Calculated properties

According to HISS, the Ti-Ir-Bi compound TiIrBi in F-43m, cubic (under 2 GPa) has a mean atomic volume of 19.7 Å³ per atom.

According to N12, the magnesium cadmium zinc selenide Mg2CdZn3Se6 in P3m1, trigonal has a mean atomic volume of 19.6 Å³ per atom.

According to DFT (r2SCAN), the Ca-Au-Zn compound Ca2AuZn6 in P-3m1, trigonal has a mean atomic volume of 18.4 Å³ per atom.

According to PET-OMAD-S (machine-learned potential), GaVO4 in Cmcm has a mean atomic volume of 11.5 Å³ per atom.

According to r²SCAN+D4, CaZn2La in Fm-3m has a mean atomic volume of 25.2 Å³ per atom.

According to ωB97X, the sodium beryllium arsenide NaBeAs in P-6m2, hexagonal has a mean atomic volume of 19.5 Å³ per atom. Experiment gives NaBeAs (P63/mmc) a volume of 18.85 Å³/atom (diffraction).

At the optB88-vdW level, the copper gallium selenide CuGaSe2 in P3m1, trigonal shows a mean atomic volume of 23.0 Å³ per atom. In the lab, CuGaSe2 (I-42d) shows a volume of 21.76 Å³/atom (293 K, diffraction).

At the DFT (PBEsol) level, FeB-type TiSi in Pnma shows a mean atomic volume of 14.5 Å³ per atom.

According to PET-MAD-S 1.6 (machine-learned potential), AsB4N2P in R3m, rhombohedral ([0001] axis strained uniaxially by -0.5%) has a mean atomic volume of 9.2 Å³ per atom.

At the DFT (LDA) level, the rubidium cadmium thallium chloride RbCdTlCl6 in P312, trigonal (remark: doubtful: it relaxed to a cell whose proportions differ from the given one's by over 8%) shows a mean atomic volume of 29.5 Å³ per atom.

At the hybrid DFT (HSE06) level, AsGa3InP3 in Amm2, orthorhombic ([001] axis strained uniaxially by +0.5%) shows a mean atomic volume of 22.3 Å³ per atom.

At the PET-OMat-S (machine-learned potential) level, the tungsten gallium carbide W2GaC in P63/mmc, hexagonal shows a mean atomic volume of 13.6 Å³ per atom.